Ge6S5Se (Amm2), pressure: 1 GPa / PET-MAD-S 1.6 (machine-learned potential) / volume 20.6 Å³ per atom
Pt2PdNiSi4 (Pm) / LAK / volume 14.6 Å³ per atom
Bi2FeAlO6 (C2/m) / MACE-MPA-0 (machine-learned potential) / volume 12.2 Å³ per atom
O4S2SnSr2Zr (I4/m) / AM05 / volume 17.0 Å³ per atom
GeSiSn (Pmm2), uniaxially strained by -0.75% along [001] / SCAN / volume 25.4 Å³ per atom
ordered In0.5Ga0.5P (P3m1) / DFT (r2SCAN) / volume 22.9 Å³ per atom
Co7MgO8 (P3m1), uniaxially strained by -0.75% along [0001] / DFT (PBE) (remark: not the ground state) / volume 11.8 Å³ per atom
LiC (Immm), -2.25% biaxial strain in the (100) plane / DFT (PBE) / volume 11.3 Å³ per atom; vs expt.: unstrained LiC (Immm): volume = 11.99 Å³/atom (diffraction)
AlAsGaN (R3m) / PET-OMAD-S (machine-learned potential) / volume 16.5 Å³ per atom
cubic BaF2 (Fm-3m) / DFT (PBE) (remark: doubtful) / volume 20.7 Å³ per atom; vs expt.: volume = 19.86 Å³/atom (diffraction)
FeNi (R-3m), ε_biax = +1.6% in the (0001) plane / DFT (PBE) / volume 11.6 Å³ per atom; vs expt.: unstrained FeNi (P4/mmm): volume = 11.49 Å³/atom (diffraction)
FeNi9Pt2 (P4/mmm), ε_biax = +2% in the (110) plane / DFT (PBEsol) / volume 11.6 Å³ per atom